[PET-MAD-S 1.6 (machine-learned potential)] CuSn₄ (Ccce, no. 68), +1% uniaxial strain along [010] (remark: doubtful; without LO-TO splitting): highest zone-center phonon = 158 cm-1
[PBEsol] Zn₄SnSe₅ (I4/mmm, no. 139), on the lattice of Cd4SnSe5 (remark: without LO-TO splitting): highest zone-center phonon = 166 cm-1
[MACE-MPA-0 (machine-learned potential)] Sc2GaAlN4 (P4mm) (remark: without LO-TO splitting): highest zone-center phonon = 686 cm-1
[PBEsol] Sn₆STe₅ (P-3m1, no. 164) (remark: without LO-TO splitting): highest zone-center phonon = 184 cm-1
[PET-OMAD-S (machine-learned potential)] HfNbTi2N4 (Cmmm) (remark: without LO-TO splitting): highest zone-center phonon = 639 cm-1
[PET-OMat-S (machine-learned potential)] Mg₂B (P-3m1, no. 164) (remark: without LO-TO splitting): highest zone-center phonon = 701 cm-1
[PET-OMAD-S (machine-learned potential)] TiMo₂TaSi₄ (Pmm2, no. 25) (remark: without LO-TO splitting): highest zone-center phonon = 430 cm-1
[EAM (force field)] Ni₅Ag (P4/mmm, no. 123) (remark: without LO-TO splitting): highest zone-center phonon = 294 cm-1
[PET-OMat-S+D3(BJ) (machine-learned potential)] WAlO₄ (C2/m, no. 12) (remark: doubtful; without LO-TO splitting): highest zone-center phonon = 840 cm-1
[r2SCAN] CoNiFe (Imm2, no. 44) (remark: without LO-TO splitting): highest zone-center phonon = 273 cm-1
[LDA] Sn₂As₂Te₅ (P-3m1, no. 164) (remark: without LO-TO splitting): highest zone-center phonon = 183 cm-1
[r2SCAN+rVV10] Ca3Bi2Se6 (R-3m) (remark: without LO-TO splitting): highest zone-center phonon = 262 cm-1
[r2SCAN] AlPO₄ (P2₁, no. 4), +2.4% biaxial strain in the (001) plane, other dimensions held (remark: without LO-TO splitting): highest zone-center phonon = 1265 cm-1
[PET-OMat-S (machine-learned potential)] Ge2BiGaSe5 (Cm), on the lattice of Ge2BiSbSe5 (remark: without LO-TO splitting): highest zone-center phonon = 236 cm-1
[PET-OMat-S (machine-learned potential)] L21 TiCu₂Al, +0.8% biaxial strain in the (001) plane (remark: without LO-TO splitting): highest zone-center phonon = 287 cm-1
[PBEsol] LaAlSi (P-6m2), on the lattice of LaAlGe (remark: without LO-TO splitting): highest zone-center phonon = 393 cm-1 [expt.: unstrained LaAlSi (body-centered tetragonal, LaPtGe-type, I41md): highest zone-centre phonon 422 cm⁻¹ (single crystal, 300 K, polarized Raman spectroscopy)]
[LDA] Ca₂HgGe (Fm-3m, no. 225) (remark: without LO-TO splitting): highest zone-center phonon = 191 cm-1
[PET-MAD-S 1.6 (machine-learned potential)] TaRh2Ga (P4/mmm) (remark: without LO-TO splitting): highest zone-center phonon = 221 cm-1
[r2SCAN] Ta₂Nb₂CN (P3m1, no. 156), -2% biaxial strain in the (11-20) plane (remark: without LO-TO splitting): highest zone-center phonon = 684 cm-1
[MACE-MPA-0 (machine-learned potential)] CdZnTe2 (R3m) (remark: without LO-TO splitting): highest zone-center phonon = 175 cm-1
[AM05] NaMgRhH₆ (F-43m, no. 216) (remark: without LO-TO splitting): highest zone-center phonon = 1972 cm-1
[r2SCAN] BaAl2Te4 (Cccm) (remark: without LO-TO splitting): highest zone-center phonon = 359 cm-1
[MACE-MPA-0 (machine-learned potential)] VRu₅ (Cmmm, no. 65), on the lattice of VNi5 (remark: without LO-TO splitting): highest zone-center phonon = 355 cm-1
[HSE06] Li₂SnSe₃ (Imm2, no. 44) (remark: without LO-TO splitting): highest zone-center phonon = 350 cm-1
[PBEsol] chalcopyrite ZnSiAs₂ (remark: without LO-TO splitting): highest zone-center phonon = 392 cm-1
[PBEsol] LiNbO3-type MgTiO3 (R3c), +2% uniaxial strain along [11-20] (remark: without LO-TO splitting): highest zone-center phonon = 775 cm-1 [expt.: unstrained MgTiO3 (R-3): highest zone-centre phonon 714 cm⁻¹ (powder, 293 K, Raman spectroscopy)]
[PET-OMAD-S (machine-learned potential)] Al₃As₂Sb (I-4m2, no. 119) (remark: without LO-TO splitting): highest zone-center phonon = 359 cm-1
[HSE06] YMgLa₂ (Fm-3m, no. 225) (remark: without LO-TO splitting): highest zone-center phonon = 178 cm-1
[MACE-MPA-0+D3(BJ) (machine-learned potential)] Hf₂ZrS₄Se₂ (P3m1, no. 156) (remark: without LO-TO splitting): highest zone-center phonon = 324 cm-1
[r2SCAN] Ni₃Sn (I4/mmm, no. 139), -2% biaxial strain in the (110) plane (remark: without LO-TO splitting): highest zone-center phonon = 270 cm-1
[PBEsol] HgSb₂S₂Cl₂ (C2/m, no. 12), on the lattice of HgSb2Se2Cl2 (remark: without LO-TO splitting): highest zone-center phonon = 294 cm-1
[HSE06] Cd2Zn3Te5 (I-4m2), +3.6% shear strain between [100] and [001] (remark: without LO-TO splitting): highest zone-center phonon = 191 cm-1